Simulation summary

TiRu2Al in P4/mmm was studied in DFT-PBEsol, where its average DOS within approximately ±0.2 eV of the Fermi level equals 0.633 states/eV per atom and its average v$_{F}$ equals 3.845 10⁵ m/s.
Within revPBE, WP in P-6m2 is found to have an average DOS within approximately ±0.2 eV of the Fermi level of 0.405 states/eV per atom and an average v$_{F}$ of 6.507 10⁵ m/s.
ordered PbSe$_{0.5}$S$_{0.5}$ in P$\bar{4}$m2, tetragonal (in the unit cell of Hg$_{2}$SeS) was studied in DFT-r2SCAN, where its average DOS within approximately ±0.2 eV of the Fermi level equals 0.190 states/eV per atom and its average v$_{F}$ equals 4.171 10⁵ m/s.
the Ta-Ti-Mo compound TaTiMo$_{2}$ in P2/m, monoclinic was studied in DFT-PBE, where its average DOS within approximately ±0.2 eV of the Fermi level equals 1.173 states/eV per atom, its average v$_{F}$ equals 3.861 10⁵ m/s, its Drude plasma energy ħω_p averaged over directions equals 6.576 eV and its bulk resistivity × MFP, directional mean equals 5.715 10⁻¹⁶ Ω m².
Sr2HfNbO6 in P4/mmm was studied in DFT-r2SCAN, where its average DOS within approximately ±0.2 eV of the Fermi level equals 0.219 states/eV per atom.
Measurements on Al2Cu (I4/mcm) find a shear modulus of 41.4 GPa (4.2 K, ultrasonic pulse-echo). Measurements on Al2Cu (body-centred tetragonal, I4/mcm) find a Young's modulus of 105 GPa. fluorite-type Al$_{2}$Cu was studied in DFT-PBEsol, where its average DOS within approximately ±0.2 eV of the Fermi level equals 0.281 states/eV per atom, its average v$_{F}$ equals 11.43 10⁵ m/s, its VRH shear modulus G equals 58.70 GPa, its E$_{VRH}$ equals 148.1 GPa, its C11 equals 170.2 GPa and its C12 equals 70.03 GPa.
the Fe-Ni compound Fe$_{4}$Ni in R$\bar{3}$m, rhombohedral was studied in DFT-PBE (remark: doubtful), where its average DOS within approximately ±0.2 eV of the Fermi level equals 1.033 states/eV per atom and its electron spin polarization in an energy window around E$_{F}$ equals -58.47 %.
Hf2Zr2AuCu in C2/m (-1.5% biaxial strain in the (010) plane) was studied in DFT (LDA), where its average DOS within approximately ±0.2 eV of the Fermi level equals 0.555 states/eV per atom.
Re$_{3}$B (rhenium boride) in Cmcm, orthorhombic was studied in LDA (VWN), where its average DOS within approximately ±0.2 eV of the Fermi level equals 0.572 states/eV per atom.
As measured, CuF2 (P21/c) has an ordered moment of 0.75 μB (for Cu, at 1.9 K, by neutron diffraction, on a powder). Within DFT-PBE, monoclinic CuF2 in P21/c (-1.5% uniaxial strain along [001]) (remark: not the ground state; doubtful) is found to have an average DOS within approximately ±0.2 eV of the Fermi level of 0.230 states/eV per atom, an electron spin polarization in an energy window around E$_{F}$ of -43.03 %, a maximum site-projected spin moment of 0.720 μ_B, a strain energy of 0.711 meV per atom and a uniaxial normal stress (compression negative) of -1.128 GPa.
Within DFT-PBE, Ti2Nb2Co5Ni in P4/mmm (-0.75% uniaxial strain along [110]) is found to have an average DOS within approximately ±0.2 eV of the Fermi level of 1.076 states/eV per atom, an electron spin polarization in an energy window around E$_{F}$ of 12.98 %, a maximum site-projected spin moment of 1.143 μ_B, a strain energy of 0.466 meV per atom and a uniaxial normal stress (compression negative) of -1.450 GPa.
In2TeO in R-3m was studied in DFT-PBE, where its average DOS within approximately ±0.2 eV of the Fermi level equals 0.357 states/eV per atom and its average v$_{F}$ equals 4.897 10⁵ m/s.
Within DFT (LDA), CoCuC$_{2}$ (cobalt copper carbide) in Amm2, orthorhombic is found to have an average DOS within approximately ±0.2 eV of the Fermi level of 0.750 states/eV per atom, an average v$_{F}$ of 2.087 10⁵ m/s, an electron spin polarization in an energy window around E$_{F}$ of -30.43 % and a maximum site-projected spin moment of 0.697 μ_B.
CoSi in Fm-3m was studied in DFT (LDA), where its average DOS within approximately ±0.2 eV of the Fermi level equals 0.721 states/eV per atom and its average v$_{F}$ equals 4.434 10⁵ m/s.
VMo$_{2}$CrN$_{4}$ (vanadium molybdenum chromium nitride) in P$\bar{6}$m2, hexagonal (in the unit cell of TaMo$_{2}$CrN$_{4}$) was studied in DFT-PBEsol (remark: doubtful), where its average DOS within approximately ±0.2 eV of the Fermi level equals 0.518 states/eV per atom.
Within MS2, ScTaS$_{2}$Te$_{2}$ in P3m1, trigonal is found to have an average DOS within approximately ±0.2 eV of the Fermi level of 0.654 states/eV per atom.